Computed values

At the SevenNet-l3i5 (machine-learned potential) level, CeIn2 (space group Cmmm) shows an atomic volume of 26.2 Å3/atom.
According to GGA-PBEsol, In3GaAs4 (space group I4/mmm) (at 1.5 GPa) has a theoretical bandgap energy of 0.00 eV. In experiments on In0.75Ga0.25As (alloy, F-43m) at ambient pressure, the band gap is 0.57 eV (12 K, band-to-band photoluminescence peak).
According to r²SCAN, tetragonal Mn2CoPtNi2 (space group P4mm) has a total magnetic moment per atom of 1.89 Bohr magnetons per atom.
At the MS-B86bl level, D03 Fe3Al shows an atomic volume of 11.8 Å3/atom.
According to HSE, monoclinic In2Ga2BAs5 (space group Cm) (-1% uniaxial strain along [100]) has a cell length a of 13.11 angstrom, a b lattice parameter of 3.978 angstrom, a c-axis lattice parameter of 9.826 angstrom, a ρ_calc of 5.557 g/cm^3, a mean nearest-neighbour (NN) spacing of 2.341 angstrom and a smallest first-neighbour distance of indium of 2.570 angstrom.
At the r2SCAN+D3(BJ) level, rhombohedral ordered Zr0.25Ti0.75Se2 (space group R-3m) shows a density of electronic states g(E) within roughly 0.4 eV on either side of the Fermi level of 0.215 states/eV per atom, a G_VRH of 17.45 GPa, an isotropic Young's modulus in the Voigt–Reuss–Hill (VRH) scheme of 45.01 GPa, an elastic stiffness c11 of 115.1 GPa, an elastic stiffness c12 of 25.82 GPa and an elastic stiffness c13 of 10.72 GPa.
At the HSE level, trigonal NiPb4 (space group P3_121) shows a density of electronic states g(E) within roughly 0.4 eV on either side of the Fermi level of 0.431 states/eV per atom.
According to r²SCAN, rhombohedral Sb3Al2P3As2 (space group R3m) has an atomic volume of 28.4 Å3/atom.
At the SevenNet-l3i5 (machine-learned potential) level, EuGe2-type BaSi2 (+1.6% uniaxial strain along [11-20]) shows a ΔE vs. the undeformed cell of 0.766 meV atom⁻¹ and a uniaxial stress (tension positive) of 0.580 GPa.
At the mBJ level, CuInF4 (space group P-43m) (at 4 GPa) (remark: doubtful: so small a gap may close between the k-points) shows a theoretical bandgap energy of 0.04 eV.
At the PET-OMat-S (machine-learned potential) level, LaScCu2Ni2 (space group P-3m1) shows an atomic volume of 17.5 Å3/atom.
According to r²SCAN, tetragonal Cd2OTe (space group I-42d) (-0.75% biaxial strain in the (100) plane) has a ΔE vs. the undeformed cell of 0.382 meV atom⁻¹ and an average of the two in-plane principal stresses (tension taken as positive) of -0.322 GPa.
At the rev-vdW-DF2 level, orthorhombic V2MoS8 (space group Cmm2) shows an atomic volume of 25.7 Å3/atom.
According to GGA-PBEsol, trigonal BaRhAsO6 (space group P-31c) has a largest on-site spin moment of 0.986 μB.
At the SCAN+rVV10 level, Au2CoGeS4 (space group Pmn21) (no spin) (remark: doubtful: it includes the strain energy of another functional's geometry) shows an energy relative to the ferromagnetically initialized state of 858.1 meV per Co atom.
At the GGA-PBEsol level, cubic Sr6AlInO2 (space group Fm-3m) (-1.5% biaxial strain in the (001) plane) shows an atomic volume of 26.8 Å3/atom.
At the AM05 level, hexagonal Ru6Ge2Si (space group P-62m) (remark: doubtful: it includes the strain energy of another functional's geometry) shows a formation enthalpy of -0.13 eV per atom.
According to PET-MAD-S 1.6+D3(BJ) (machine-learned potential), monoclinic Ag2HgSiSeTe3 (space group Cm) (remark: without LO-TO splitting) has a maximum zone-center phonon frequency (no LO-TO splitting) of 385 1/cm.
At the vdW-DF3-opt2 level, tetragonal Rb2GeBr2I2 (space group I4/mmm) shows an incompressibility of 18 GPa.
At the PBEsol+DMFT level, B19 TiPt shows a largest long-lived d-shell local moment in the paramagnetic state of 0.226 μB, a maximum equal-time d-shell moment of 1.613 μB and an effective mass enhancement of 1.204.
At the rev-vdW-DF2 level, HfZrSeO5 (space group Pm) (-0.5% uniaxial strain along [010]) shows an effective mass of electrons of 0.54 m0.
According to r²SCAN, tetragonal CaFe2B2 (space group I4/mmm) has an atomic volume of 13.0 Å3/atom.
According to optB88-vdW, Ir3AgCu4 (space group Cm) (+1% biaxial strain in the (001) plane) has a density of electronic states g(E) within roughly 0.2 eV on either side of the Fermi level of 1.052 states/eV per atom.
According to GGA-PBEsol, rhombohedral CoPdSe3 (space group R3c) has a density of electronic states g(E) within roughly 0.2 eV on either side of the Fermi level of 0.723 states/eV per atom.
At the GGA-PBEsol level, alpha-Bi2O3 (space group P2_1/c) shows an atomic volume of 16.2 Å3/atom. Measurements on it find a volume of 16.51 Å³/atom (diffraction).
According to GGA-PBEsol, GdInS2 (space group R-3m) has an atomic volume of 25.0 Å3/atom.
According to r2SCAN+rVV10, monoclinic Pb3GeSe4 (space group C2/m) has an atomic volume of 30.1 Å3/atom.
At the PET-OMAD-S (machine-learned potential) level, tetragonal Pt4Ag3Sn (space group I4/mmm) (+1.2% biaxial strain in the (110) plane) shows a ΔE vs. the undeformed cell of 3.122 meV atom⁻¹ and an average of the two in-plane principal stresses (tension taken as positive) of 2.586 GPa.
According to vdW-DF2, trigonal Hg3ZnS2Te2 (space group P3m1) (-2.4% biaxial strain in the (0001) plane) has a ΔE vs. the undeformed cell of 7.671 meV atom⁻¹ and an average of the two in-plane principal stresses (tension taken as positive) of -1.616 GPa.
According to OFR2, hexagonal ScV2B6 (space group P6_3/mmc) has a density of electronic states g(E) within roughly 0.4 eV on either side of the Fermi level of 0.314 states/eV per atom and an E − E(P6/mmm order, 50% unlike pairs) of -4.016 meV atom⁻¹.
At the GGA-PBEsol level, tetragonal NbRu2Cu (space group P4/mmm) shows a formation enthalpy of -0.08 eV per atom.
At the GGA-PBEsol level, hexagonal NbRuGe (space group P-6m2) shows a min. optical phonon freq. at Γ (imag. as negative) of 116.3 1/cm.